compound	space group	system	method	remark	result	expt.
beta-quartz GeO₂	-	-	optB88-vdW	doubtful	directional harmonic mean hole mass ⟨1/mh*⟩⁻¹ 3.808 m_0	-
3C-SiC	-	+3% biaxial strain in (111), no Poisson relaxation	GLLB-SC	-	directional harmonic mean hole mass ⟨1/mh*⟩⁻¹ 0.647 m_0	unstrained SiC (3C, F-43m): hole mass 0.45 m_e
RhCo	#227	-	MACE-MPA-0 (machine-learned potential)	-	bulk modulus B 223 GPa	-
β-Ge₃N₄	#176	-4.5% biaxial strain in (0001), no Poisson relaxation	DFT-PBEsol	-	strain energy per atom 80.77 meV/atom; average in-plane stress (σxx + σyy)/2 (tensile > 0) -23.90 GPa	-
ordered Sn₀.₂₅Si₀.₇₅	#115	+0.75% uniaxial deformation along [110]	HSE06@PBE	-	calculated bandgap energy 0.75 eV	-
Al₂SnO₅	#2	-	DFT-PBE	-	directional harmonic mean hole mass ⟨1/mh*⟩⁻¹ 2.439 m_0	-
ordered Mg₀.₂₅Zn₀.₇₅S₀.₇₅Se₀.₂₅	#160	+1% uniaxial deformation along [1-100]	DFT-PBEsol	-	me* 0.16 m_0	-
NaSb	#123	-	DFT-PBEsol	without LO-TO splitting	top zone-centre optical mode 179 cm⁻¹	-
Nb₃V₃As₂	#155	-	PW91	doubtful	electronic density of states near the Fermi level (within about 0.2 eV) 0.561 states/eV per atom	-
AgCu2Sn	P-6m2	-	DFT (LDA)	-	average volume per atom 15.6 Å^3/atom	-
MoSn2S6	R-3	-	rev-vdW-DF2	-	lattice parameter a 6.397 Å; unit-cell parameter c 16.50 Å; mass density 4.478 g/cm^3; mean nearest-neighbour (NN) spacing 2.467 Å; minimum first-shell coordination distance d_min of Sn 2.623 Å; longest Sn bond length in the first coordination shell 2.624 Å	-
Cr3WMo2N6	Cm	-3% uniaxial strain along [010], other dimensions held	DFT-PBEsol	-	electronic density of states near the Fermi level (within about 0.4 eV) 0.623 states/eV per atom; strain energy per atom 17.25 meV/atom; uniaxial tensile stress (negative in compression) -20.92 GPa	-
ordered In₀.₅Ga₀.₅Sb₀.₂₅As₀.₇₅	#160	-	DFT (LDA)	doubtful: it includes the strain energy of another functional's geometry	formation enthalpy -0.14 eV atom⁻¹	-
Cu4InAu3Sn4	P4mm	-0.8% biaxial strain in the (001) plane	DFT-PBE	-	average volume per atom 19.4 Å^3/atom	-
ZrSi₂O₆	#21	+3% [001]/[100] shear strain	DFT-PBE	-	mean nearest-neighbour (NN) spacing 1.667 Å; minimum first-shell coordination distance d_min of Si 1.626 Å; longest Si bond length in the first coordination shell 1.633 Å	-
Ag₃PO₄	#218	-	SevenNet-l3i5 (machine-learned potential)	-	average volume per atom 14.3 Å^3/atom	volume 13.68 Å³/atom (diffraction)
Zr5C2N3	R-3m	-2.25% biaxial strain in the (0001) plane	DFT-PBE	-	average volume per atom 12.1 Å^3/atom	-
ordered Ga₀.₇₅Al₀.₂₅P	#8	-	DFT (LDA)	-	mass density 3.779 g/cm^3; mean nearest-neighbour (NN) spacing 2.338 Å; lattice parameter a 14.20 Å; b 3.814 Å; unit-cell parameter c 6.601 Å; angle β between the conventional lattice vectors a and c 117.7 degrees	-
CuCoF₃	#167	-	PBE+U	-	average volume per atom 12.1 Å^3/atom	-
Li2TaNbO6	C2	+3% uniaxial strain along [001]	DFT-PBEsol	doubtful	me* 3.27 m_0	-
ordered InTe₀.₅Se₀.₅	-	atomically thin sheet	DFT-PBEsol	doubtful	CBM depth below vacuum 4.20 eV	-
ordered ZrSe₁.₅Te₀.₅	#164	-	DFT (LDA)	-	average volume per atom 25.0 Å^3/atom	-
CdZn2S3	P3m1	-2.4% uniaxial strain along [1-100]	DFT-PBE	-	directional harmonic mean hole mass ⟨1/mh*⟩⁻¹ 0.487 m_0; strain energy per atom 2.978 meV/atom; uniaxial tensile stress (negative in compression) -1.686 GPa	-
HfGeO₄	#65	-1.6% equibiaxial strain in (010)	DFT-PBEsol	-	strain energy per atom 12.85 meV/atom; average in-plane stress (σxx + σyy)/2 (tensile > 0) -11.74 GPa	-